Computed values

Hf2ZrN2 [R3m] | DFT-HSE06 | electronic DOS in a window of about ±0.2 eV centered on the Fermi energy: 0.419 states/eV per atom
HfNiZn<sub>2</sub> [F-43m, cubic], in the HfPdZn<sub>2</sub> lattice | DFT-r2SCAN (remark: doubtful: differences from other cells or methods may come from unequal k-meshes, smearings or other settings) | lowest ω<sub>opt</sub>(Γ) (< 0 if imaginary): 105.9 cm⁻¹
Cd<sub>2</sub>ZnSe<sub>3</sub> [Imm2, orthorhombic] | Stillinger-Weber (force field) | atomic volume: 25.9 Å³ per atom
LiZn<sub>2</sub>GaS<sub>4</sub> [I-42m, tetragonal], at 10 GPa | r2SCAN0 | calculated minimum direct band gap: 5.098 eV
ZnCd<sub>2</sub>Hg<sub>3</sub>Te<sub>6</sub> [P3m1, trigonal] | HISS | calculated bandgap: 0.88 eV
Rh<sub>2</sub>AuZn<sub>3</sub> [Cmmm, orthorhombic] | optB88-vdW | electronic DOS in a window of about ±0.2 eV centered on the Fermi energy: 0.202 states/eV per atom
Ni2PtAg3Bi6 [R-3], +1% biaxial strain in the (0001) plane | PET-OMAD-S (machine-learned potential) | atomic volume: 22.8 Å³ per atom
Hg<sub>4</sub>Se<sub>3</sub>Te [R3m, rhombohedral] | DFT-r2SCAN | lowest ω<sub>opt</sub>(Γ) (< 0 if imaginary): 15.94 cm⁻¹
Cd2Zn6S5Se3 [P3m1] | AM05 (remark: doubtful: it includes the strain energy of another functional's geometry) | ΔE<sub>f</sub>: -0.66 eV/atom
Ca2AuO2I [R-3m] | DFT-r2SCAN | calculated minimum direct band gap: 3.104 eV
Rb4HCl2Br [P2/m] | rev-vdW-DF2 | calculated bandgap: 3.34 eV
SrZrO2Se [P4mm] | DFT-PBEsol | static k value: 15.5
TiTaIr<sub>2</sub> [Pm, monoclinic] | DFT-r2SCAN | ΔE<sub>f</sub>: -0.78 eV/atom
double perovskite strontium aluminum niobate, +3% (111) biaxial strain, out-of-plane dimension fixed | PET-OMAD-S (machine-learned potential) | E<sub>strain</sub>: 25.71 meV per atom | half-trace of the in-plane stress tensor (compression negative): 10.99 GPa
zincblende zinc sulphide, +1.6% (110) biaxial strain, out-of-plane dimension fixed | DFT-PBEsol | E<sub>strain</sub>: 5.515 meV per atom | half-trace of the in-plane stress tensor (compression negative): 2.777 GPa
C15 NbCo2 [Fd-3m], +2% biaxial strain in the (001) plane | DFT-PBEsol | electronic DOS in a window of about ±0.2 eV centered on the Fermi energy: 1.620 states/eV per atom | E<sub>strain</sub>: 12.25 meV per atom | half-trace of the in-plane stress tensor (compression negative): 7.631 GPa
TiRh2 [Cmmm], +0.5% biaxial strain in the (001) plane | PET-OMAD-S (machine-learned potential) | E<sub>strain</sub>: 0.651 meV per atom | half-trace of the in-plane stress tensor (compression negative): 1.458 GPa
GeAs<sub>2</sub>Te<sub>4</sub> [R-3m, rhombohedral] | r2SCAN+rVV10 | a-axis length: 4.085 angstrom | c-axis length: 40.28 angstrom | mass per unit volume: 6.271 g/cc | mean NN distance: 2.872 angstrom | distance from tellurium to the closest atom in its first coordination shell: 2.828 angstrom | longest Te bond length in the first coordination shell: 2.999 angstrom [experiment: a = 4.083, c = 40.38 Å (trigonal), density 6.26 g/cm³ (trigonal, X-ray density)]
Mo<sub>3</sub>Cu [Pm-3n, cubic], in the Mo<sub>3</sub>Al lattice | r2SCAN+rVV10 (remark: doubtful: the average over energy may be far from the value at the Fermi level itself, and can even change the other way) | electronic DOS in a window of about ±0.2 eV centered on the Fermi energy: 0.758 states/eV per atom
In<sub>5</sub>PSb<sub>4</sub> [R3m, rhombohedral], -1.5% (0001) biaxial strain | DFT-PBEsol | electronic DOS in a window of about ±0.2 eV centered on the Fermi energy: 0.042 states/eV per atom | E<sub>strain</sub>: 4.393 meV per atom | half-trace of the in-plane stress tensor (compression negative): -1.464 GPa
VCoSi [P-62m, hexagonal] | MACE-MPA-0 (machine-learned potential) | atomic volume: 12.0 Å³ per atom [experiment: VCoSi (Pnma): volume 12.23 Å³/atom (293 K, diffraction)]
In<sub>2</sub>AlBSb<sub>4</sub> [Amm2, orthorhombic] | PET-OMAD-S (machine-learned potential) | elastic Debye temperature θ<sub>D</sub>: 229.6 K
Y<sub>4</sub>ZnSi<sub>3</sub> [P4/mmm, tetragonal], in the Y<sub>4</sub>ZnGa<sub>3</sub> lattice | LDA (VWN) | calculated bandgap: 0.00 eV
BaCa<sub>4</sub>Bi<sub>2</sub>O<sub>2</sub> [Pmm2, orthorhombic] | DFT-PBEsol | bulk modulus B: 50 GPa